Calculated properties

According to DFT-r2SCAN, TiTaNbRh in F-43m, no. 216 (remark: doubtful: two programs disagree under PBEsol) has an electron-phonon resistivity at 300 K of 26.9 μΩ cm.

At the DFT-PBEsol level, Sn6S5Se in P-3m1 (on the lattice of Pb6S5Se) (remark: without LO-TO splitting) shows a highest phonon wavenumber at q = 0 (without LO–TO splitting) of 205 cm-1.

At the OFR2 level, In<sub>6</sub>N<sub>3</sub>PAs<sub>2</sub> in P31m, no. 157 shows a DOS near E<sub>F</sub> (about ±0.4 eV) of 0.142 states/eV per atom.

At the DFT-HSE06 level, 1T-palladium diselenide in P-3m1, no. 164 (+2% [0001] uniaxial strain) shows a theoretical band gap of 0.00 eV. In experiments on unstrained PdSe2 (layered pentagonal, Pbca), the band gap is 0.5 eV (optical transmission and reflection).

According to DFT (LDA), marcasite-type ruthenium diantimonide in Pnnm, no. 58 (remark: doubtful: it includes the strain energy of another functional's geometry) has an E<sub>f</sub> of -0.23 eV/atom. As measured, it has a formation enthalpy of -50.4 kJ/mol (give or take 0.016, by direct synthesis calorimetry).

At the HSE06+D3(BJ) level, VMoS4 in Pm shows a theoretical band gap of 0.00 eV.

At the DFT-HSE06 level, RbAgSnCl6 in P312 (on the lattice of CsAgSnCl6) shows a softest optical mode frequency at q = 0 (negative if unstable) of 27.91 cm-1.

At the DFT-PBEsol level, Li<sub>6</sub>BiSb in Pmmn, no. 59 (2:2 superlattice) shows an average distance between Bi and its 8 nearest neighbours of 2.861 angstrom.

At the DFT-PBEsol level, Ti<sub>7</sub>NbC<sub>4</sub> in R3m, no. 160 shows a compression modulus of 148 GPa.

At the r2SCAN+D4 level, Cs<sub>2</sub>TeI<sub>4</sub> in I4/mmm, no. 139 shows an atomic volume of 52.4 Å³/atom.

According to PET-MAD-S 1.6 (machine-learned potential), Zr<sub>6</sub>Ti<sub>4</sub>ZnAg in I4/mmm, no. 139 has a softest optical mode frequency at q = 0 (negative if unstable) of 78.00 cm-1.

According to DFT-r2SCAN, zinc-blende MgSe in F-43m (+2.4% shear strain between [001] and [110]) has a strain-induced change in total energy of 1.249 meV per atom and a shear stress of 0.639 GPa.